{"formula": "δ-AuSn", "sg": "P63/mmc", "xc": "PET-OMat-S (machine-learned potential)", "E_form [eV per atom]": -0.21, "expt.": "formation enthalpy -30.5 kJ/mol (at 273 K, by metal solution calorimetry)"}
{"formula": "Ta5Si", "sg": "P2/m", "xc": "DFT (PBEsol)", "remark": "doubtful: the cells may differ in a second way, such as a distortion that only some of them made, so their differences needn't come from the stated change", "highest Gamma-point phonon wavenumber of the calculated cell [cm-1]": 303.9}
{"formula": "ZrTiO4", "sg": "C2", "xc": "DD-PBE0", "theoretical band gap [eV]": 4.48, "expt.": "ZrTiO4 (alloy, Pbcn): band gap 3.65 eV (diffuse reflectance at room temperature)"}
{"formula": "B1 LaN", "xc": "rSCAN", "theoretical E_g (direct) [eV]": 0.192}
{"formula": "MnCo2Ge", "sg": "Fm-3m", "case": "at 5 GPa", "xc": "HSE06 hybrid DFT", "density of states within about 0.2 eV of the Fermi energy [states/eV per atom]": 0.346, "near-E_F spin polarization [%]": -3.25, "largest single-site spin moment (m_max) [Bohr magnetons]": 3.585, "expt.": "MnCo2Ge (Fm-3m) at ambient pressure: ordered moment 3.25 μB (for Mn, XMCD)"}
{"formula": "Sr2Ni2SiGe5", "sg": "Amm2, orthorhombic", "xc": "DFT-LDA", "theoretical band gap [eV]": 0.00}
{"formula": "Na2Mg2Si2O7", "sg": "P-31m, trigonal", "xc": "HSE06 hybrid DFT", "theoretical E_g (direct) [eV]": 5.861}
{"formula": "Cd4Zn2Se3STe2", "sg": "C2", "xc": "optPBE-vdW", "atomic volume [A^3/atom]": 29.3}